DFT results

Al₂SbP (I4̄2d, #122) was studied in r2SCAN+rVV10, where its a-axis lattice thermal conductivity at 300 K (r2SCAN, phonon BTE) equals 32.77 W/(m K), its lattice thermal conductivity along the b axis at 300 K (BTE, r2SCAN) equals 32.77 W/(m K), its lattice contribution to the c-axis thermal conductivity at 300 K from Boltzmann transport theory at the r2SCAN level equals 30.23 W/(m K), its phonon mean free path at 50% cumulative lattice thermal conductivity at 300 K (BTE, r2SCAN) equals 543.0 nm, its average LTC at 300 K excluding isotope scattering, from r2SCAN Boltzmann transport calculations equals 32.31 W/(m K) and its Γ_4ph/Γ_total of heat-carrying phonons at 300 K (r2SCAN, BTE) equals 7.3 %.
Within r2SCAN+rVV10, MgAlCrS₄ (Imma, #74) (remark: without scattering by spins) is found to have an a-axis lattice thermal conductivity at 300 K (r2SCAN, phonon BTE) of 13.93 W/(m K), a lattice thermal conductivity along the b axis at 300 K (BTE, r2SCAN) of 16.75 W/(m K), a lattice contribution to the c-axis thermal conductivity at 300 K from Boltzmann transport theory at the r2SCAN level of 15.00 W/(m K), an average LTC at 300 K excluding isotope scattering, from r2SCAN Boltzmann transport calculations of 15.41 W/(m K) and a largest eigenvalue of κ_lat (r2SCAN, phonon BTE, T = 300 K) of 16.75 W/(m K).
BaMg₂F₆ (P4/mmm, #123) was studied in r2SCAN, where its a-axis lattice thermal conductivity at 300 K (r2SCAN, phonon BTE) equals 4.52 W/(m K), its lattice thermal conductivity along the b axis at 300 K (BTE, r2SCAN) equals 4.52 W/(m K), its lattice contribution to the c-axis thermal conductivity at 300 K from Boltzmann transport theory at the r2SCAN level equals 2.23 W/(m K), its phonon mean free path at 50% cumulative lattice thermal conductivity at 300 K (BTE, r2SCAN) equals 20.2 nm, its average LTC at 300 K excluding isotope scattering, from r2SCAN Boltzmann transport calculations equals 3.77 W/(m K) and its Γ_4ph/Γ_total of heat-carrying phonons at 300 K (r2SCAN, BTE) equals 18.0 %.
Within r2SCAN, ferroelectric LiNbO₃ is found to have an a-axis lattice thermal conductivity at 300 K (r2SCAN, phonon BTE) of 4.09 W/(m K), a lattice thermal conductivity along the b axis at 300 K (BTE, r2SCAN) of 4.09 W/(m K), a lattice contribution to the c-axis thermal conductivity at 300 K from Boltzmann transport theory at the r2SCAN level of 5.54 W/(m K), a phonon mean free path at 50% cumulative lattice thermal conductivity at 300 K (BTE, r2SCAN) of 14.1 nm, an average LTC at 300 K excluding isotope scattering, from r2SCAN Boltzmann transport calculations of 4.59 W/(m K) and a Γ_4ph/Γ_total of heat-carrying phonons at 300 K (r2SCAN, BTE) of 7.0 %. In experiments on it, the thermal conductivity is 4.5 W/(m K) (single crystal, in the basal plane, 300 K) and the thermal conductivity is 4.4 W/(m K) (single crystal, along c, 300 K).
Within r2SCAN, AgZn₂InSe₄ (I4̄2m, #121) is found to have an a-axis lattice thermal conductivity at 300 K (r2SCAN, phonon BTE) of 2.68 W/(m K), a lattice thermal conductivity along the b axis at 300 K (BTE, r2SCAN) of 2.68 W/(m K), a lattice contribution to the c-axis thermal conductivity at 300 K from Boltzmann transport theory at the r2SCAN level of 2.38 W/(m K), a phonon mean free path at 50% cumulative lattice thermal conductivity at 300 K (BTE, r2SCAN) of 59.8 nm, an average LTC at 300 K excluding isotope scattering, from r2SCAN Boltzmann transport calculations of 2.61 W/(m K) and a Γ_4ph/Γ_total of heat-carrying phonons at 300 K (r2SCAN, BTE) of 23.5 %.
Rb₂PtC₂ (P3̄m1, #164) was studied in r2SCAN, where its a-axis lattice thermal conductivity at 300 K (r2SCAN, phonon BTE) equals 1.44 W/(m K), its lattice thermal conductivity along the b axis at 300 K (BTE, r2SCAN) equals 1.44 W/(m K), its lattice contribution to the c-axis thermal conductivity at 300 K from Boltzmann transport theory at the r2SCAN level equals 16.56 W/(m K), its phonon mean free path at 50% cumulative lattice thermal conductivity at 300 K (BTE, r2SCAN) equals 17.9 nm, its average LTC at 300 K excluding isotope scattering, from r2SCAN Boltzmann transport calculations equals 6.51 W/(m K) and its Γ_4ph/Γ_total of heat-carrying phonons at 300 K (r2SCAN, BTE) equals 19.2 %.
Within r2SCAN, KAsO₃ (P1̄, #2) is found to have an a-axis lattice thermal conductivity at 300 K (r2SCAN, phonon BTE) of 0.54 W/(m K), a lattice thermal conductivity along the b axis at 300 K (BTE, r2SCAN) of 0.56 W/(m K), a lattice contribution to the c-axis thermal conductivity at 300 K from Boltzmann transport theory at the r2SCAN level of 0.53 W/(m K), a phonon mean free path at 50% cumulative lattice thermal conductivity at 300 K (BTE, r2SCAN) of 5.3 nm, an average LTC at 300 K excluding isotope scattering, from r2SCAN Boltzmann transport calculations of 0.56 W/(m K) and a Γ_4ph/Γ_total of heat-carrying phonons at 300 K (r2SCAN, BTE) of 25.6 %.
Within r2SCAN+rVV10, kyanite (Al₂SiO₅) is found to have an a-axis lattice thermal conductivity at 300 K (r2SCAN, phonon BTE) of 27.03 W/(m K), a lattice thermal conductivity along the b axis at 300 K (BTE, r2SCAN) of 23.79 W/(m K), a lattice contribution to the c-axis thermal conductivity at 300 K from Boltzmann transport theory at the r2SCAN level of 26.08 W/(m K), a phonon mean free path at 50% cumulative lattice thermal conductivity at 300 K (BTE, r2SCAN) of 96.0 nm, an average LTC at 300 K excluding isotope scattering, from r2SCAN Boltzmann transport calculations of 25.64 W/(m K) and a Γ_4ph/Γ_total of heat-carrying phonons at 300 K (r2SCAN, BTE) of 1.9 %. In the lab, Al2SiO5 (P-1) shows a thermal conductivity of 14.18 W/(m K) (kyanite, 295 K) and a thermal conductivity of 12.3 W/(m K) (polycrystal, 308 K, steady-state).
Within r2SCAN+rVV10, BiAl₂Se₄ (P4/nnc, #126) is found to have an a-axis lattice thermal conductivity at 300 K (r2SCAN, phonon BTE) of 2.45 W/(m K), a lattice thermal conductivity along the b axis at 300 K (BTE, r2SCAN) of 2.45 W/(m K), a lattice contribution to the c-axis thermal conductivity at 300 K from Boltzmann transport theory at the r2SCAN level of 4.91 W/(m K), a phonon mean free path at 50% cumulative lattice thermal conductivity at 300 K (BTE, r2SCAN) of 62.2 nm, an average LTC at 300 K excluding isotope scattering, from r2SCAN Boltzmann transport calculations of 3.35 W/(m K) and a Γ_4ph/Γ_total of heat-carrying phonons at 300 K (r2SCAN, BTE) of 6.4 %.
AgGa5Te8 (P-42m) was studied in r2SCAN+rVV10, where its a-axis lattice thermal conductivity at 300 K (r2SCAN, phonon BTE) equals 3.43 W/(m K), its lattice thermal conductivity along the b axis at 300 K (BTE, r2SCAN) equals 3.43 W/(m K), its lattice contribution to the c-axis thermal conductivity at 300 K from Boltzmann transport theory at the r2SCAN level equals 1.24 W/(m K), its phonon mean free path at 50% cumulative lattice thermal conductivity at 300 K (BTE, r2SCAN) equals 38.7 nm, its average LTC at 300 K excluding isotope scattering, from r2SCAN Boltzmann transport calculations equals 2.74 W/(m K) and its Γ_4ph/Γ_total of heat-carrying phonons at 300 K (r2SCAN, BTE) equals 12.3 %. When AgGa5Te8 (I41/a) is measured, the thermal conductivity is 0.54 W/(m K) (polycrystal, 295 K, laser flash).
Within r2SCAN+rVV10, chalcopyrite BeSiAs₂ (I4̄2d, #122) is found to have an a-axis lattice thermal conductivity at 300 K (r2SCAN, phonon BTE) of 126.56 W/(m K), a lattice thermal conductivity along the b axis at 300 K (BTE, r2SCAN) of 126.56 W/(m K), a lattice contribution to the c-axis thermal conductivity at 300 K from Boltzmann transport theory at the r2SCAN level of 129.57 W/(m K), a phonon mean free path at 50% cumulative lattice thermal conductivity at 300 K (BTE, r2SCAN) of 397.9 nm, an average LTC at 300 K excluding isotope scattering, from r2SCAN Boltzmann transport calculations of 128.76 W/(m K) and a Γ_4ph/Γ_total of heat-carrying phonons at 300 K (r2SCAN, BTE) of 14.0 %.
Within r2SCAN+rVV10, MgZnSn₂As₄ (I4̄, #82) is found to have an a-axis lattice thermal conductivity at 300 K (r2SCAN, phonon BTE) of 12.22 W/(m K), a lattice thermal conductivity along the b axis at 300 K (BTE, r2SCAN) of 12.22 W/(m K), a lattice contribution to the c-axis thermal conductivity at 300 K from Boltzmann transport theory at the r2SCAN level of 12.48 W/(m K), a phonon mean free path at 50% cumulative lattice thermal conductivity at 300 K (BTE, r2SCAN) of 204.9 nm, an average LTC at 300 K excluding isotope scattering, from r2SCAN Boltzmann transport calculations of 12.61 W/(m K) and a Γ_4ph/Γ_total of heat-carrying phonons at 300 K (r2SCAN, BTE) of 11.5 %.
Cd₃MnTe₄ (Pmm2, #25) was studied in r2SCAN+rVV10 (remark: without scattering by spins), where its a-axis lattice thermal conductivity at 300 K (r2SCAN, phonon BTE) equals 4.20 W/(m K), its lattice thermal conductivity along the b axis at 300 K (BTE, r2SCAN) equals 3.46 W/(m K), its lattice contribution to the c-axis thermal conductivity at 300 K from Boltzmann transport theory at the r2SCAN level equals 3.49 W/(m K), its average LTC at 300 K excluding isotope scattering, from r2SCAN Boltzmann transport calculations equals 3.76 W/(m K) and its largest eigenvalue of κ_lat (r2SCAN, phonon BTE, T = 300 K) equals 4.20 W/(m K).
Within r2SCAN+rVV10, Y3InTe2 (Immm) (remark: without scattering by electrons; metallic, and in good metals electrons carry most of the heat; the lattice part leaves out scattering by electrons, so may be too high) is found to have an a-axis lattice thermal conductivity at 300 K (r2SCAN, phonon BTE) of 13.96 W/(m K), a lattice thermal conductivity along the b axis at 300 K (BTE, r2SCAN) of 23.02 W/(m K), a lattice contribution to the c-axis thermal conductivity at 300 K from Boltzmann transport theory at the r2SCAN level of 13.94 W/(m K), an average LTC at 300 K excluding isotope scattering, from r2SCAN Boltzmann transport calculations of 17.31 W/(m K) and a largest eigenvalue of κ_lat (r2SCAN, phonon BTE, T = 300 K) of 23.02 W/(m K).
Within r2SCAN, AgCd₂GaO₄ (I4̄2m, #121) (remark: without scattering by electrons) is found to have an a-axis lattice thermal conductivity at 300 K (r2SCAN, phonon BTE) of 1.24 W/(m K), a lattice thermal conductivity along the b axis at 300 K (BTE, r2SCAN) of 1.24 W/(m K), a lattice contribution to the c-axis thermal conductivity at 300 K from Boltzmann transport theory at the r2SCAN level of 1.07 W/(m K), an average LTC at 300 K excluding isotope scattering, from r2SCAN Boltzmann transport calculations of 1.19 W/(m K) and a largest eigenvalue of κ_lat (r2SCAN, phonon BTE, T = 300 K) of 1.24 W/(m K).
chalcopyrite AgGaS2 (I-42d) was studied in r2SCAN+rVV10, where its a-axis lattice thermal conductivity at 300 K (r2SCAN, phonon BTE) equals 0.98 W/(m K), its lattice thermal conductivity along the b axis at 300 K (BTE, r2SCAN) equals 0.98 W/(m K), its lattice contribution to the c-axis thermal conductivity at 300 K from Boltzmann transport theory at the r2SCAN level equals 0.86 W/(m K), its phonon mean free path at 50% cumulative lattice thermal conductivity at 300 K (BTE, r2SCAN) equals 6.1 nm, its average LTC at 300 K excluding isotope scattering, from r2SCAN Boltzmann transport calculations equals 0.94 W/(m K) and its Γ_4ph/Γ_total of heat-carrying phonons at 300 K (r2SCAN, BTE) equals 33.5 %. Experiment gives it a thermal conductivity of 1.5 W/(m K) (in the basal plane, 293 K) and a thermal conductivity of 1.4 W/(m K) (along c, 293 K).
Within r2SCAN, GaAlO2 (R-3m) (remark: without scattering by electrons) is found to have an a-axis lattice thermal conductivity at 300 K (r2SCAN, phonon BTE) of 45.83 W/(m K), a lattice thermal conductivity along the b axis at 300 K (BTE, r2SCAN) of 45.83 W/(m K), a lattice contribution to the c-axis thermal conductivity at 300 K from Boltzmann transport theory at the r2SCAN level of 22.74 W/(m K), an average LTC at 300 K excluding isotope scattering, from r2SCAN Boltzmann transport calculations of 38.67 W/(m K) and a largest eigenvalue of κ_lat (r2SCAN, phonon BTE, T = 300 K) of 45.83 W/(m K).
Within r2SCAN, Cs₂MgSnTe₄ (I4̄2m, #121) is found to have an a-axis lattice thermal conductivity at 300 K (r2SCAN, phonon BTE) of 0.56 W/(m K), a lattice thermal conductivity along the b axis at 300 K (BTE, r2SCAN) of 0.56 W/(m K), a lattice contribution to the c-axis thermal conductivity at 300 K from Boltzmann transport theory at the r2SCAN level of 1.45 W/(m K), a phonon mean free path at 50% cumulative lattice thermal conductivity at 300 K (BTE, r2SCAN) of 10.9 nm, an average LTC at 300 K excluding isotope scattering, from r2SCAN Boltzmann transport calculations of 0.87 W/(m K) and a Γ_4ph/Γ_total of heat-carrying phonons at 300 K (r2SCAN, BTE) of 12.4 %.
Within r2SCAN+rVV10, wurtzite LaN (P63mc) is found to have an a-axis lattice thermal conductivity at 300 K (r2SCAN, phonon BTE) of 22.82 W/(m K), a lattice thermal conductivity along the b axis at 300 K (BTE, r2SCAN) of 22.82 W/(m K), a lattice contribution to the c-axis thermal conductivity at 300 K from Boltzmann transport theory at the r2SCAN level of 33.22 W/(m K), a phonon mean free path at 50% cumulative lattice thermal conductivity at 300 K (BTE, r2SCAN) of 58.2 nm, an average LTC at 300 K excluding isotope scattering, from r2SCAN Boltzmann transport calculations of 26.29 W/(m K) and a Γ_4ph/Γ_total of heat-carrying phonons at 300 K (r2SCAN, BTE) of 4.7 %.
Ba3Lu4O9 (R3) was studied in r2SCAN, where its a-axis lattice thermal conductivity at 300 K (r2SCAN, phonon BTE) equals 1.48 W/(m K), its lattice thermal conductivity along the b axis at 300 K (BTE, r2SCAN) equals 1.48 W/(m K), its lattice contribution to the c-axis thermal conductivity at 300 K from Boltzmann transport theory at the r2SCAN level equals 1.63 W/(m K), its phonon mean free path at 50% cumulative lattice thermal conductivity at 300 K (BTE, r2SCAN) equals 6.5 nm, its average LTC at 300 K excluding isotope scattering, from r2SCAN Boltzmann transport calculations equals 1.53 W/(m K) and its Γ_4ph/Γ_total of heat-carrying phonons at 300 K (r2SCAN, BTE) equals 9.8 %.
Within r2SCAN+rVV10, Zn₂TeSe (R3m, #160) is found to have an a-axis lattice thermal conductivity at 300 K (r2SCAN, phonon BTE) of 12.24 W/(m K), a lattice thermal conductivity along the b axis at 300 K (BTE, r2SCAN) of 12.24 W/(m K), a lattice contribution to the c-axis thermal conductivity at 300 K from Boltzmann transport theory at the r2SCAN level of 11.53 W/(m K), a phonon mean free path at 50% cumulative lattice thermal conductivity at 300 K (BTE, r2SCAN) of 101.0 nm, an average LTC at 300 K excluding isotope scattering, from r2SCAN Boltzmann transport calculations of 12.53 W/(m K) and a Γ_4ph/Γ_total of heat-carrying phonons at 300 K (r2SCAN, BTE) of 18.0 %.
CdBeTe₂ (Pna2₁, #33) was studied in r2SCAN+rVV10, where its a-axis lattice thermal conductivity at 300 K (r2SCAN, phonon BTE) equals 5.30 W/(m K), its lattice thermal conductivity along the b axis at 300 K (BTE, r2SCAN) equals 6.11 W/(m K), its lattice contribution to the c-axis thermal conductivity at 300 K from Boltzmann transport theory at the r2SCAN level equals 5.98 W/(m K), its phonon mean free path at 50% cumulative lattice thermal conductivity at 300 K (BTE, r2SCAN) equals 252.5 nm, its average LTC at 300 K excluding isotope scattering, from r2SCAN Boltzmann transport calculations equals 5.93 W/(m K) and its Γ_4ph/Γ_total of heat-carrying phonons at 300 K (r2SCAN, BTE) equals 11.4 %.
Within r2SCAN, B3 BeS is found to have an a-axis lattice thermal conductivity at 300 K (r2SCAN, phonon BTE) of 150.09 W/(m K), a lattice thermal conductivity along the b axis at 300 K (BTE, r2SCAN) of 150.09 W/(m K), a lattice contribution to the c-axis thermal conductivity at 300 K from Boltzmann transport theory at the r2SCAN level of 150.09 W/(m K), a phonon mean free path at 50% cumulative lattice thermal conductivity at 300 K (BTE, r2SCAN) of 154.1 nm, an average LTC at 300 K excluding isotope scattering, from r2SCAN Boltzmann transport calculations of 162.73 W/(m K) and a Γ_4ph/Γ_total of heat-carrying phonons at 300 K (r2SCAN, BTE) of 5.0 %.
CdZn₃O₄ (P4̄3m, #215) was studied in r2SCAN+rVV10, where its a-axis lattice thermal conductivity at 300 K (r2SCAN, phonon BTE) equals 15.84 W/(m K), its lattice thermal conductivity along the b axis at 300 K (BTE, r2SCAN) equals 15.84 W/(m K), its lattice contribution to the c-axis thermal conductivity at 300 K from Boltzmann transport theory at the r2SCAN level equals 15.84 W/(m K), its phonon mean free path at 50% cumulative lattice thermal conductivity at 300 K (BTE, r2SCAN) equals 50.3 nm, its average LTC at 300 K excluding isotope scattering, from r2SCAN Boltzmann transport calculations equals 16.87 W/(m K) and its Γ_4ph/Γ_total of heat-carrying phonons at 300 K (r2SCAN, BTE) equals 14.3 %.
Cd₄BeS₅ (I4̄, #82) was studied in r2SCAN, where its a-axis lattice thermal conductivity at 300 K (r2SCAN, phonon BTE) equals 6.31 W/(m K), its lattice thermal conductivity along the b axis at 300 K (BTE, r2SCAN) equals 6.31 W/(m K), its lattice contribution to the c-axis thermal conductivity at 300 K from Boltzmann transport theory at the r2SCAN level equals 5.07 W/(m K), its phonon mean free path at 50% cumulative lattice thermal conductivity at 300 K (BTE, r2SCAN) equals 209.4 nm, its average LTC at 300 K excluding isotope scattering, from r2SCAN Boltzmann transport calculations equals 6.03 W/(m K) and its Γ_4ph/Γ_total of heat-carrying phonons at 300 K (r2SCAN, BTE) equals 11.9 %.
Within r2SCAN+rVV10, chalcopyrite CuAlS2 (I-42d) is found to have an a-axis lattice thermal conductivity at 300 K (r2SCAN, phonon BTE) of 7.71 W/(m K), a lattice thermal conductivity along the b axis at 300 K (BTE, r2SCAN) of 7.71 W/(m K), a lattice contribution to the c-axis thermal conductivity at 300 K from Boltzmann transport theory at the r2SCAN level of 7.16 W/(m K), a phonon mean free path at 50% cumulative lattice thermal conductivity at 300 K (BTE, r2SCAN) of 309.7 nm, an average LTC at 300 K excluding isotope scattering, from r2SCAN Boltzmann transport calculations of 7.55 W/(m K) and a Γ_4ph/Γ_total of heat-carrying phonons at 300 K (r2SCAN, BTE) of 14.8 %.
Ga2Te3 (Cc) was studied in r2SCAN+rVV10, where its a-axis lattice thermal conductivity at 300 K (r2SCAN, phonon BTE) equals 3.53 W/(m K), its lattice thermal conductivity along the b axis at 300 K (BTE, r2SCAN) equals 2.60 W/(m K), its lattice contribution to the c-axis thermal conductivity at 300 K from Boltzmann transport theory at the r2SCAN level equals 3.71 W/(m K), its phonon mean free path at 50% cumulative lattice thermal conductivity at 300 K (BTE, r2SCAN) equals 67.1 nm, its average LTC at 300 K excluding isotope scattering, from r2SCAN Boltzmann transport calculations equals 3.30 W/(m K) and its Γ_4ph/Γ_total of heat-carrying phonons at 300 K (r2SCAN, BTE) equals 11.3 %. Experiment gives Ga2Te3 (sphalerite, F-43m) a thermal conductivity of 1.4 W/(m K) (approximate).
Within r2SCAN, Nb₂Pd₃Se₈ (Pbam, #55) is found to have an a-axis lattice thermal conductivity at 300 K (r2SCAN, phonon BTE) of 2.98 W/(m K), a lattice thermal conductivity along the b axis at 300 K (BTE, r2SCAN) of 2.00 W/(m K), a lattice contribution to the c-axis thermal conductivity at 300 K from Boltzmann transport theory at the r2SCAN level of 20.68 W/(m K), a phonon mean free path at 50% cumulative lattice thermal conductivity at 300 K (BTE, r2SCAN) of 85.0 nm, an average LTC at 300 K excluding isotope scattering, from r2SCAN Boltzmann transport calculations of 8.84 W/(m K) and a Γ_4ph/Γ_total of heat-carrying phonons at 300 K (r2SCAN, BTE) of 6.4 %.
MgZnO₂ (P3m1, #156) was studied in r2SCAN, where its a-axis lattice thermal conductivity at 300 K (r2SCAN, phonon BTE) equals 51.32 W/(m K), its lattice thermal conductivity along the b axis at 300 K (BTE, r2SCAN) equals 51.32 W/(m K), its lattice contribution to the c-axis thermal conductivity at 300 K from Boltzmann transport theory at the r2SCAN level equals 36.08 W/(m K), its phonon mean free path at 50% cumulative lattice thermal conductivity at 300 K (BTE, r2SCAN) equals 85.3 nm, its average LTC at 300 K excluding isotope scattering, from r2SCAN Boltzmann transport calculations equals 50.38 W/(m K) and its Γ_4ph/Γ_total of heat-carrying phonons at 300 K (r2SCAN, BTE) equals 7.0 %.
Within r2SCAN, LiRhGeO₄ (Imma, #74) is found to have an a-axis lattice thermal conductivity at 300 K (r2SCAN, phonon BTE) of 29.29 W/(m K), a lattice thermal conductivity along the b axis at 300 K (BTE, r2SCAN) of 28.08 W/(m K), a lattice contribution to the c-axis thermal conductivity at 300 K from Boltzmann transport theory at the r2SCAN level of 29.63 W/(m K), a phonon mean free path at 50% cumulative lattice thermal conductivity at 300 K (BTE, r2SCAN) of 139.7 nm, an average LTC at 300 K excluding isotope scattering, from r2SCAN Boltzmann transport calculations of 29.58 W/(m K) and a Γ_4ph/Γ_total of heat-carrying phonons at 300 K (r2SCAN, BTE) of 2.9 %.
ZrOSe (P2₁3, #198) was studied in r2SCAN, where its a-axis lattice thermal conductivity at 300 K (r2SCAN, phonon BTE) equals 8.09 W/(m K), its lattice thermal conductivity along the b axis at 300 K (BTE, r2SCAN) equals 8.09 W/(m K), its lattice contribution to the c-axis thermal conductivity at 300 K from Boltzmann transport theory at the r2SCAN level equals 8.09 W/(m K), its phonon mean free path at 50% cumulative lattice thermal conductivity at 300 K (BTE, r2SCAN) equals 49.2 nm, its average LTC at 300 K excluding isotope scattering, from r2SCAN Boltzmann transport calculations equals 8.38 W/(m K) and its Γ_4ph/Γ_total of heat-carrying phonons at 300 K (r2SCAN, BTE) equals 3.0 %.
In2S3 (R-3c) was studied in r2SCAN, where its a-axis lattice thermal conductivity at 300 K (r2SCAN, phonon BTE) equals 3.50 W/(m K), its lattice thermal conductivity along the b axis at 300 K (BTE, r2SCAN) equals 3.50 W/(m K), its lattice contribution to the c-axis thermal conductivity at 300 K from Boltzmann transport theory at the r2SCAN level equals 4.45 W/(m K), its phonon mean free path at 50% cumulative lattice thermal conductivity at 300 K (BTE, r2SCAN) equals 62.8 nm, its average LTC at 300 K excluding isotope scattering, from r2SCAN Boltzmann transport calculations equals 3.82 W/(m K) and its Γ_4ph/Γ_total of heat-carrying phonons at 300 K (r2SCAN, BTE) equals 7.4 %.